{"formula": "C14H4I6N4", "sg": "#2", "xc": "r²SCAN+D3(BJ)", "volume per atom [Å3/atom]": 18.7}
{"formula": "NaC9H7O7", "sg": "#2", "case": "-1% uniaxial strain parallel to [001]", "experiment": "unstrained NaC9H7O7 (P-1): volume = 10.08 Å³/atom (296 K, diffraction)", "xc": "PBEsol", "volume per atom [Å3/atom]": 10.1}
{"formula": "Ca4N2HCl", "sg": "#166", "case": "same cell size and shape as Sr4N2HCl", "xc": "r2SCAN", "average nearest-neighbour interatomic distance [angstrom]": 2.676, "avg. 1NN shell distance (Ca site) [angstrom]": 2.688}
{"formula": "lithium lanthanum ruthenium oxide (LiLaRu2O6)", "sg": "#123", "xc": "SevenNet-l3i5 (machine-learned potential)", "formation energy [eV per atom]": -1.60}
{"formula": "indium gallium antimonide (InGa2Sb3)", "sg": "#44", "xc": "r2SCAN", "ρ [g/cm^3]": 5.551, "average nearest-neighbour interatomic distance [angstrom]": 2.684, "unit-cell parameter a [angstrom]": 4.430, "b [angstrom]": 13.30, "lattice constant c [angstrom]": 6.288, "average of the 4 shortest interatomic distances from the Ga site [angstrom]": 2.669}
{"formula": "BaMg2Si2O7", "sg": "#15", "xc": "PBEsol", "remark": "doubtful", "hole effective mass (harmonic mean over directions) [m_0]": 6.070}
{"formula": "UPt2In", "sg": "Fm-3m", "xc": "MACE-MPA-0 (machine-learned potential)", "remark": "not the ground state", "softest optical mode frequency at q = 0 (negative if unstable) [1/cm]": 36.45}
{"formula": "Hf2TaVCr8", "sg": "P-4m2", "xc": "MS-B86bl", "formation energy [eV per atom]": 0.05}
{"formula": "SrGa2O4", "sg": "Pnma", "case": "on the lattice of CaGa2O4", "xc": "r2SCAN", "hole effective mass (harmonic mean over directions) [m_0]": 1.485}
{"formula": "Co3SiGe2", "sg": "#164", "xc": "PBEsol+DMFT", "maximum long-time d-shell magnetic moment in the paramagnetic phase [Bohr magnetons]": 0.309, "highest instantaneous on-site magnetic moment of the d electrons [Bohr magnetons]": 1.350, "ratio of the quasiparticle effective mass to the band mass": 1.494}
{"formula": "barium aluminum oxide (Ba2Al2O5)", "sg": "#123", "case": "at a pressure of 5 GPa", "xc": "HSE06", "unit-cell parameter a [angstrom]": 3.788, "lattice constant c [angstrom]": 8.028, "ρ [g/cm^3]": 5.892, "average nearest-neighbour interatomic distance [angstrom]": 2.046, "minimum first-shell coordination distance d_min of Ba [angstrom]": 2.670, "d_max from Ba to its first coordination shell [angstrom]": 2.851}
{"formula": "Ag8Cd", "sg": "I4/mmm", "xc": "GFN1-xTB (tight binding)", "volume per atom [Å3/atom]": 18.8}
{"formula": "ZrV2N", "sg": "P4/nmm", "xc": "PBEsol", "remark": "without LO-TO splitting", "maximum zone-center phonon frequency (no LO-TO splitting) [1/cm]": 544}
{"formula": "AlIn2N2P", "sg": "#156", "xc": "SevenNet-l3i5 (machine-learned potential)", "volume per atom [Å3/atom]": 16.5}
{"formula": "Cd2ZnS2Se", "sg": "#156", "case": "at a pressure of 6 GPa", "xc": "GW (G₀W₀@LDA)", "calculated E_g (direct) [eV]": 1.230}
{"formula": "Mg8SSe7", "sg": "P3m1", "case": "-1.5% biaxial strain in the (0001) plane", "xc": "revPBE0", "calculated band gap [eV]": 4.53}
{"formula": "lithium indium silicide (LiInSi)", "sg": "#216", "xc": "MACE-MPA-0 (machine-learned potential)", "polycrystalline longitudinal elastic wave velocity v_l [km s⁻¹]": 4.649, "transverse acoustic velocity v_T in polycrystalline form [km s⁻¹]": 2.583, "Debye temperature derived from elastic moduli [K]": 313.6}
{"formula": "scandium palladium arsenide (ScPd5As)", "sg": "#123", "xc": "r2SCAN", "DOS near E_F (about ±0.2 eV) [states/eV per atom]": 0.232, "G_VRH [GPa]": 60.72, "E_VRH [GPa]": 161.6, "elastic stiffness coefficient c11 [GPa]": 223.4, "elastic stiffness coefficient c12 [GPa]": 135.0, "elastic stiffness coefficient c13 [GPa]": 120.5}
{"formula": "SiSn", "sg": "#156", "xc": "HSE06", "volume per atom [Å3/atom]": 27.1}
{"formula": "Sn3SiS4Se4", "sg": "P2/m", "xc": "r²SCAN+D3(BJ)", "volume per atom [Å3/atom]": 23.7}
{"formula": "TiSn2VSe3S5", "sg": "#6", "xc": "r²SCAN+D3(BJ)", "formation energy [eV per atom]": -0.80}
{"formula": "Zr2NiGa intermetallic", "sg": "#123", "xc": "PBEsol", "formation energy [eV per atom]": -0.46}
{"formula": "W2Pt2AlCu intermetallic", "sg": "#11", "case": "-1% (001) biaxial strain", "xc": "PBEsol", "DOS near E_F (about ±0.4 eV) [states/eV per atom]": 0.510, "E_strain [meV atom⁻¹]": 3.050, "average in-plane stress (tensile positive) [GPa]": -3.654}
{"formula": "Pt3Se4Te2", "sg": "#8", "case": "at a pressure of 4.5 GPa", "xc": "r²SCAN+D3(BJ)", "unit-cell parameter a [angstrom]": 11.72, "b [angstrom]": 3.827, "lattice constant c [angstrom]": 8.186, "ρ [g/cm^3]": 10.47, "average nearest-neighbour interatomic distance [angstrom]": 2.546, "minimum first-shell coordination distance d_min of Pt [angstrom]": 2.499}